Calculated properties

BEEF-vdW predicts that 3C-SiC in No. 216 has an atomic volume of 10.4 Å³ per atom. In the lab, it shows a volume of 10.35 Å³/atom (diffraction).
r²SCAN-L predicts that L21 Pd2HfAl has an atomic volume of 16.4 Å³ per atom.
optB88-vdW predicts that α-AlO(OH) has an atomic volume of 7.5 Å³ per atom. Experiment gives it a volume of 7.37 Å³/atom (diffraction).
AM05 gives tetragonal Cd3P2 an atomic volume of 23.2 Å³ per atom. In the lab, Cd3P2 (Pn-3m) shows a volume of 22.25 Å³/atom (diffraction).